First-principles data

KSiBO4 [P31c] by r2SCAN → magnetic moment per atom 0.00 Bohr magnetons per atom
Li3ZnGe [R3m] by r2SCAN → K0 44 GPa
CrN [I4/mcm] by r2SCAN → mean atomic volume 11.6 Å³/atom; vs measured: CrN (Fm-3m): volume 8.92 Å³/atom (diffraction)
Cs5AuSn4 [I-4] by r2SCAN with spin-orbit coupling → VBM spin splitting (r2SCAN) 6 meV, r²SCAN spin-splitting energy ΔE at the CBM 40 meV, ΔE_valley (VBM, r2SCAN) 6 meV
IrPb [P63/mmc] by PBE → K0 126 GPa
Li4HgP2 [R-3m] by r2SCAN → magnetic moment per atom 0.00 Bohr magnetons per atom
SrBe3O4 [P-62c] by HSE06 → magnetic moment per atom 0.00 Bohr magnetons per atom
CuMn2InTe4 [I-42m] by r2SCAN linear response, Monte Carlo → AFM transition temperature T_N from linear-response Jij 139 K
BiSI [I4/m] by r2SCAN → mean atomic volume 46.2 Å³/atom; vs measured: BiSI (Pnma): volume 29.62 Å³/atom (diffraction)
SrCoN [Cmcm] by r2SCAN → magnetic moment per atom 0.00 Bohr magnetons per atom
YCuTi2S6 [R-3] by r2SCAN+rVV10 → E_f -1.50 eV atom⁻¹
SrTa2O6 [Cmcm] by r2SCAN → E_f -3.21 eV atom⁻¹
Mn3Ni8Al5 [Pm-3m] by r2SCAN → largest site-resolved magnetic moment 3.64 μ_B, μ0M 0.87 T, spin polarization ratio at the Fermi energy (absolute value) 46 %, energy by which FM order is favored over the best competing order 61.3 meV per magnetic atom
CuVF8 [P21] by r2SCAN+U → ρ_calc 3.41 g/cm^3, E_compound − E_competing phases 13 meV/atom
MnFeSe2 [R3m] by r2SCAN → E_f -0.60 eV atom⁻¹
CsFeCu3As2 [P21/m] by r2SCAN+rVV10 → mean atomic volume 19.2 Å³/atom
YIrB [Pnma] by r2SCAN → E_f -0.72 eV atom⁻¹
KMnOCl2 [I4/mcm] by r2SCAN+U → ρ_calc 3.08 g/cm^3
half-Heusler LaPtBi [F-43m] by r2SCAN → negative of the reaction energy for N2 uptake 0.86 eV per molecule, gravimetric N2 uptake in the first step 2.6 %
K2PdTe2 [Immm] by optB86b-vdW → ρ_calc 4.57 g/cm^3, E_compound − E_competing phases -32 meV/atom
LiLaTe2 [P3m1] by HSE06 → calculated VBM–CBM gap 2.33 eV
CaHBr [P4/nmm] by r2SCAN+rVV10 → calculated isolated monolayer bandgap 4.67 eV
Y2ZnGe [Pmc21] by r2SCAN → mean atomic volume 23.2 Å³/atom
MnFeS2 [Pccm] by PBEsol (remark: the magnetic order is undecided) → largest site-resolved magnetic moment 0.80 μ_B, μ0M 0.13 T, spin polarization ratio at the Fermi energy (absolute value) 53 %, energy by which FM order is favored over the best competing order 0.0 meV per magnetic atom
AgFeOF2 [Ima2] by r2SCAN+U → ρ_calc 5.98 g/cm^3, E_compound − E_competing phases 45 meV/atom
LuZrNS [R3m] by PBE → E_f -1.75 eV atom⁻¹
szomolnokite (FeSO4·H2O) by PBEsol → mean atomic volume 10.1 Å³/atom; vs measured: volume 10.12 Å³/atom (298 K, diffraction)
Ca7Si2Sb2 [R-3m] by r2SCAN → mean atomic volume 32.2 Å³/atom
GdWMoB6 [Pmma] by r2SCAN → E_f -0.47 eV atom⁻¹
Sr2CuO2(OH)2 [C2/m] by r2SCAN → E_f -1.88 eV atom⁻¹
Sb2S3 [Cm] by r2SCAN → mean atomic volume 27.8 Å³/atom; vs measured: Sb2S3 (Pnma): volume 24.37 Å³/atom (diffraction)
Mn6Pt2N [P4/mmm] by PBE → E_f -0.29 eV atom⁻¹